DFT results

- Cu3RuO5 (P2/m, #10): r2SCAN (remark: the magnetic order is undecided) absolute value of the spin polarization at EF 31 %
- chalcopyrite MgSiN2 (I-42d, #122): GW (G0W0@r²SCAN) computed energy band gap 5.53 eV; vs experiment: MgSiN2 (wurtzite-type superstructure, orthorhombic, Pna21): band gap 5.6 eV (powder, X-ray absorption and emission spectroscopy)
- Sr3CuNbN4 (Pnna), no spin: r2SCAN density ρ 5.23 g/cc, cohesive energy of the solid 4.84 eV/atom
- Ru2SO6 (P-1, #2): r²SCAN+rVV10 (remark: the magnetic order is undecided) net spin moment 0.00 μB per atom
- α-GaGeTe, (0001) surface plane: r²SCAN+D4 valence band maximum below the vacuum level 5.17 eV
- Th2TaOs5B2O2 (I4/mmm, #139): r2SCAN bulk modulus B 212 GPa
- AgTiVO5 (P21/m, #11): r2SCAN net spin moment 0.00 μB per atom
- Co4Si3 (R3c): r2SCAN ΔHf -0.23 eV/atom